Simulation summary

We ran optB86b-vdW on Si7C [Amm2] (strained +2.25% in shear between [100] and [001]) and found that its N(E) within ~0.2 eV of EF is 0.084 states/eV per atom.
When IrO2 [P42/mnm] is calculated with r²SCAN (remark: without LO-TO splitting), the top zone-centre optical mode is 755 cm⁻¹. Experimentally, it has a highest zone-centre phonon of 752 cm⁻¹ (rutile, A1g, highest of Raman-active modes only, Raman scattering).
When BaSrSn [F-43m] is calculated with GLLB-SC, the electron effective mass is 0.86 mₑ.
When La2AsTe [R-3m] is calculated with r²SCAN, the N(E) within ~0.2 eV of EF is 0.441 states/eV per atom, the mean Fermi velocity ⟨vF⟩ is 5.387 10⁵ m/s, the orientationally averaged unscreened plasma frequency is 3.528 eV, the ab-plane unscreened plasma frequency is 3.728 eV, the c-axis Drude plasma frequency is 3.090 eV and the ρ × λ (directional average) is 23.37 10⁻¹⁶ Ω m².
We ran rSCAN on rock-salt ZrC [Fm-3m] (+2% [111] uniaxial strain, lateral dimensions fixed) and found that its N(E) within ~0.2 eV of EF is 0.136 states/eV per atom, its ΔE vs. the undeformed cell is 7.190 meV per atom and its uniaxial normal stress (compression negative) is 8.831 GPa.
We ran HSE06 on CdSb2 [I4_122] ((110) biaxial strain, ε = +0.75%) and found that its computed minimum direct energy gap is 0.695 eV.
We ran PET-OMAD-S (machine-learned potential) on Ca2PdSi [Amm2] and found that its lowest q = 0 optical phonon frequency ν_opt (minus sign if imaginary) is 87.04 cm⁻¹.
We ran r²SCAN on RbInSe [Cmcm] (remark: without LO-TO splitting) and found that its top zone-centre optical mode is 182 cm⁻¹.
When B2 PdCu is calculated with r²SCAN, the lattice constant a is 2.984 angstrom, the ρ is 10.63 g cm⁻³, the mean NN distance is 2.584 angstrom and the average distance from Pd to its 8 nearest neighbors is 2.584 angstrom. Experiment gives it a = 2.988 Å (CsCl type).
When ZrGe [P6_3/mmc] is calculated with PBEsol, the E_f is -0.82 eV per atom.
When HfCuRhIn [F-43m] is calculated with HISS, the N(E) within ~0.2 eV of EF is 0.468 states/eV per atom and the mean Fermi velocity ⟨vF⟩ is 5.415 10⁵ m/s.
When Ca3InO [Pm-3m] is calculated with v2-sregTM, the N(E) within ~0.2 eV of EF is 0.685 states/eV per atom.
When NiGe2 [Pnnm] is calculated with HSE06, the compression modulus is 123 GPa.
We ran r²SCAN on Fe2CoSi [F-43m] (same cell size and shape as Fe2CoGe) and found that its net magnetization is 1.44 Bohr magnetons per atom. In the lab, unstrained Fe2CoSi (F-43m) shows a saturation moment per atom of 1.22 μB (polycrystal, 5 K, SQUID magnetometry at 5 T).
When ordered CuGeS0.5Te1.5 [R3m] is calculated with r²SCAN, the E_f is 0.02 eV per atom.
We ran LDA on Al8CuIr3 [P422] (remark: doubtful: the cell and its end members may not have kept one structure) and found that its ΔE_mix vs. I4/mcm Al2Cu and I4/mcm Al2Ir is 32.30 meV per atom.
We ran AM05 on NaAgCdS2 [P3m1] and found that its average volume per atom is 21.6 Å³/atom.
We ran PET-OMAD-S (machine-learned potential) on Au2Cu [I4/mmm] and found that its compression modulus is 157 GPa.
We ran r²SCAN on CuO [P3m1] and found that its lowest q = 0 optical phonon frequency ν_opt (minus sign if imaginary) is 37.93 cm⁻¹.
When SrFeCoP2 [I-4m2] is calculated with optB88-vdW+U, the average volume per atom is 16.5 Å³/atom.
When YInS3 [Cmc2_1] (same cell size and shape as ScInS3) is calculated with DD-r²SCANH, the computed electronic band gap is 3.27 eV.
When CaPbCdO2Cl2 [Cm] is calculated with SevenNet-l3i5 (machine-learned potential), the compression modulus is 34 GPa.
When VPd3 [Pm-3m] (+0.8% biaxial strain in the (111) plane) is calculated with r²SCAN (remark: not the ground state), the N(E) within ~0.2 eV of EF is 0.876 states/eV per atom, the mean Fermi velocity ⟨vF⟩ is 2.935 10⁵ m/s, the spin polarisation in the vicinity of the Fermi level is 58.55 %, the largest on-site spin moment is 1.740 μB, the ΔE vs. the undeformed cell is 2.264 meV per atom and the average in-plane normal stress (+ tensile, − compressive) is 2.796 GPa.
When CaPd2PGe [I4mm] is calculated with PBEsol, the E_f is -0.84 eV per atom.